DFT results

At the HSE06+D3 level, In$_4$CdSb$_4$S (space group #160) shows a formation energy of -0.21 eV/atom. At the DFT-r2SCAN level, cubic perovskite calcium stannate (space group #221) shows a formation energy of -2.33 eV/atom. At the r2SCAN+DMFT at 600 K with a fixed double counting level, C14 Mn$_2$Ti shows a resistivity's change with a tenth of the assumed scattering rate of 48 %. At the DFT-r2SCAN level, rubidium indium molybdate (space group #164) shows a volume of 18.8 Å³/atom. When RbInMo2O8 (P-3m1) is measured, the volume is 18.62 Å³/atom (diffraction).